r²SCAN+D3(BJ) run on NbHf4S10 (No. 12), Cl at the S position (Cl_S) (site 3 of 5), 1-in-30 replacement (remark: doubtful: the average over energy may be far from the value at the Fermi level itself, and can even change the other way) finished: average DOS within approximately ±0.4 eV of the Fermi level = 0.202 states/eV per atom
r²SCAN run on Mn2FeCo2Ni7 (P4mm), Re substituting for Mn (next to 12 Ni), 1 in 8 finished: average DOS within approximately ±0.4 eV of the Fermi level = 0.723 states/eV per atom, spin polarization around the Fermi energy = -36.70 %, M_tot per cell = 69.27 Bohr magnetons, maximum local spin moment = 3.691 Bohr magnetons
PBEsol run on Bi2O2Te (No. 139), Sb at the Bi position (Sb_Bi), with 5.56% antimony finished: average DOS within approximately ±0.4 eV of the Fermi level = 0.073 states/eV per atom
HSE06 run on GaCu2La2 (No. 12) finished: average DOS within approximately ±0.4 eV of the Fermi level = 0.687 states/eV per atom
HSE06 run on In2Sc2La2O (No. 139), neutral H interstitial defect (H_i), calculated in a cell of 35 atoms finished: average DOS within approximately ±0.4 eV of the Fermi level = 0.295 states/eV per atom
r²SCAN+rVV10 run on NiCo2Ru (No. 156) finished: average DOS within approximately ±0.4 eV of the Fermi level = 1.034 states/eV per atom, spin polarization around the Fermi energy = -30.95 %, maximum local spin moment = 1.978 Bohr magnetons
PBEsol run on CuCo8Sc3 (No. 8) finished: average DOS within approximately ±0.4 eV of the Fermi level = 1.211 states/eV per atom, spin polarization around the Fermi energy = -47.05 %, maximum local spin moment = 1.236 Bohr magnetons
PBEsol run on Au2MgSrGe2 (No. 12), Cu at the Au position (Cu_Au), 1-in-8 replacement finished: average DOS within approximately ±0.4 eV of the Fermi level = 0.381 states/eV per atom
SG4 run on Ga3RhSc2 (No. 194) (remark: doubtful: the average over energy may be far from the value at the Fermi level itself, and can even change the other way) finished: average DOS within approximately ±0.4 eV of the Fermi level = 0.653 states/eV per atom
r²SCAN run on C15 Fe2Hf, Ta at the Hf position (Ta_Hf), with 6.25% tantalum finished: average DOS within approximately ±0.4 eV of the Fermi level = 0.478 states/eV per atom, spin polarization around the Fermi energy = -0.73 %, M_tot per cell = 59.2 Bohr magnetons, maximum local spin moment = 2.465 Bohr magnetons
LAK run on Al5PtMg (No. 123), neutral antisite Mg on the Pt sublattice (Mg_Pt), calculated in a cell of 28 atoms finished: average DOS within approximately ±0.4 eV of the Fermi level = 0.313 states/eV per atom
r²SCAN run on MoP (P3m1), Cu substituting for Mo, 1 in 18 finished: average DOS within approximately ±0.4 eV of the Fermi level = 0.366 states/eV per atom
LDA run on RhNb (No. 51), Hf at the Nb position (Hf_Nb) (site 2 of 2), 1-in-12 replacement finished: average DOS within approximately ±0.4 eV of the Fermi level = 0.904 states/eV per atom
r²SCAN+rVV10 run on D022 TaAl3 (I4/mmm), Mg substituting for Al (site 1 of 2), 1 in 27 finished: average DOS within approximately ±0.4 eV of the Fermi level = 0.188 states/eV per atom
HISS run on In2Ba6O (No. 14), neutral N interstitial defect (N_i), calculated in a cell of 36 atoms finished: average DOS within approximately ±0.4 eV of the Fermi level = 0.817 states/eV per atom
HISS run on WMnO4 (No. 2) finished: average DOS within approximately ±0.4 eV of the Fermi level = 0.001 states/eV per atom, maximum local spin moment = 4.415 Bohr magnetons; vs experimental value: WMnO4 (wolframite, monoclinic P2/c): ordered moment 4.5 μB (for Mn, 9 K, neutron diffraction)
optB88-vdW run on Y2PdGa7 (C222), Hf substituting for Y, 1 in 6 finished: average DOS within approximately ±0.4 eV of the Fermi level = 0.354 states/eV per atom
HSE06 run on Cu2GeSe3 (No. 157) finished: average DOS within approximately ±0.4 eV of the Fermi level = 0.277 states/eV per atom
HSE06 run on Cu3AsS4 (No. 121), Si at the As position (Si_As), 1-in-4 replacement finished: average DOS within approximately ±0.4 eV of the Fermi level = 0.264 states/eV per atom
HSE06 run on Mn2YB2 (No. 139) finished: average DOS within approximately ±0.4 eV of the Fermi level = 0.303 states/eV per atom, spin polarization around the Fermi energy = -12.69 %, maximum local spin moment = 2.696 Bohr magnetons
r²SCAN+rVV10 run on Zn12CuAg3 (No. 123) finished: average DOS within approximately ±0.4 eV of the Fermi level = 0.253 states/eV per atom
HSE06 run on RuCu6Ni2 (Immm) finished: average DOS within approximately ±0.4 eV of the Fermi level = 0.327 states/eV per atom, spin polarization around the Fermi energy = -25.35 %, maximum local spin moment = 1.407 Bohr magnetons
PBEsol run on Hf3Si2 (No. 127), Ni at the Si position (Ni_Si), 1-in-12 replacement finished: average DOS within approximately ±0.4 eV of the Fermi level = 0.716 states/eV per atom
HSE06 run on InPd6Cr (No. 47) finished: average DOS within approximately ±0.4 eV of the Fermi level = 0.530 states/eV per atom, maximum local spin moment = 3.531 Bohr magnetons